Simulation summary

Rb2SeCl6 (Fm-3m) by PET-MAD-S 1.6 (machine-learned potential) → mean atomic volume 28.4 Å3/atom [expt.: volume = 27.59 Å³/atom (diffraction)]
Bi2Cd6Ti15As (Fmmm) by r²SCAN → mean atomic volume 18.0 Å3/atom
In2CaSiO6 (Cc), 8 GPa by HSE12 → calculated VBM–CBM gap 4.42 eV
Ti3S4SeTe (P3m1) by GFN1-xTB (tight binding) (remark: doubtful: it relaxed to a cell whose proportions differ from the given one's by over 8%) → D(E) averaged from about 0.2 eV below to about 0.2 eV above E_F 1.858 states/eV per atom
Co7Mo3W2Nb (R3m) by r²SCAN → magnetic moment 0.80 μB per atom
GaNb (Pnma) by HSE06 → bulk modulus K 171 GPa
SnSi4Ge4C (Cm) by PBEsol → mean atomic volume 19.8 Å3/atom
In2PtPdLa2N2 (P21/m) by r²SCAN → mean atomic volume 19.7 Å3/atom